According to r²SCAN+D3(BJ), As [C2/m] has an average volume per atom of 22 A^3/atom. Measurements on As (R-3m) find a volume of 21.30 Å³/atom (4 K, diffraction). According to r²SCAN+D4, B2AsN [P-4m2] (at 4 GPa) has an average volume per atom of 9 A^3/atom. At the DFT-r2SCAN level, BaWSe4 [I41/amd] (-1% biaxial strain in the (001) plane) shows an average volume per atom of 36 A^3/atom. At the SOGGA11 level, Sn3Ge3Pb2 [R3m] shows an average volume per atom of 32 A^3/atom.